DFT results

Compound  Space group  Case  Functional  Remark  Result  measured
CdCu$_{4}$S$_{5}$  No. 82  -  BEEF-vdW  -  formation enthalpy -0.3 eV per atom  -
TiRu2Al5  Cm  -  optB88-vdW  -  mean density of states in a window of roughly ±0.2 eV centred on E$_{F}$ 0.602 states/eV per atom  -
Sc$_{3}$Pt$_{4}$Zn$_{2}$  No. 12  -  r²SCAN  -  density 11.40 g/cm^3; avg. NN distance r$_{NN}$ 2.623 Å; lattice parameter a 7.833 Å; b-axis length 4.653 Å; c lattice constant 8.508 Å; conventional-cell β 100.7 degrees  -
Fe$_{3}$Co  No. 65  -  SCAN  -  mean density of states in a window of roughly ±0.2 eV centred on E$_{F}$ 0.430 states/eV per atom; mean Fermi velocity ⟨v$_{F}$⟩ 5.110 10⁵ m/s; spin polarisation in the vicinity of the Fermi level -24.04 %; largest local magnetic moment (spin contribution) 2.670 Bohr magnetons  -
Y5AsSe4  Immm  -  vdW-DF3-opt1  -  mean density of states in a window of roughly ±0.2 eV centred on E$_{F}$ 0.460 states/eV per atom  -
GaBi5  C2/c  at 6 GPa  rev-vdW-DF2  -  reflectance (589 nm) 78.08 %; index of refraction at 589 nm 2.354; optical extinction coefficient at a wavelength of 589 nm 5.631; index of refraction at 193 nm 0.358; optical extinction coefficient at a wavelength of 193 nm 2.202  -
WV$_{2}$SnS$_{8}$  No. 10  -  rVV10  without LO-TO splitting  ω$_{max}$(Γ) 352 cm^-1  -
CaAlCl$_{5}$  No. 15  -  MACE-MPA-0 (machine-learned potential)  -  formation enthalpy -1.9 eV per atom  -
Na$_{2}$In$_{2}$S$_{3}$Te  No. 5  -  HSE06  -  formation enthalpy -0.9 eV per atom  -
Mo$_{4}$Cr$_{3}$WMn$_{4}$Ga$_{4}$  No. 215  -  SevenNet-l3i5 (machine-learned potential)  -  wavenumber of the lowest-lying optical phonon at the Brillouin zone centre (negative if imaginary) -85.77 cm^-1  -
ErMoO4  I41/amd  -  PBEsol  -  net magnetization 0.4 μ_B/atom  -
C$_{2}$H$_{6}$N$_{10}$O$_{2}$  No. 2  at 1.5 GPa  HSE06+D3  -  average volume per atom 8 Å^3/atom  C2H6N10O2 (P-1) at ambient pressure: volume 8.77 Å³/atom (298 K, diffraction)
CsCl-type CoSi  No. 221  -  HSE06  -  average volume per atom 11 Å^3/atom  -
TiFe4Al8  I4/mmm  at 5 GPa  r²SCAN  doubtful  elastic tensor component C$_{13}$ 58.07 GPa; elastic tensor component C$_{33}$ 339.2 GPa; elastic tensor component C$_{44}$ 76.70 GPa; largest local magnetic moment (spin contribution) 1.797 Bohr magnetons; Poisson's ratio (Voigt–Reuss–Hill average) 0.225; isotropic aggregate V$_{P}$ 7.795 km/s  -
CrRuIr$_{2}$  No. 123  -  r²SCAN  doubtful  average volume per atom 14 Å^3/atom  -
MnSbS$_{2}$Br  No. 12  -3% biaxial strain in the (001) plane  HSEsol  -  net magnetization 1.0 μ_B/atom  -